Calculated properties

* FeSCl7 [#14]: r2SCAN+U+rVV10 mean atomic volume 27.9 Å³/atom
* TiZrBa2S6 [#166]: r²SCAN mean atomic volume 24.4 Å³/atom
* VKP2O7 [#14]: r2SCAN+U mean atomic volume 13.3 Å³/atom; vs observed: volume = 13.21 Å³/atom (diffraction)
* strontium selenite [#1]: r²SCAN mean atomic volume 20.2 Å³/atom; vs observed: SrSeO3 (P21/m): volume = 15.29 Å³/atom (295 K, diffraction)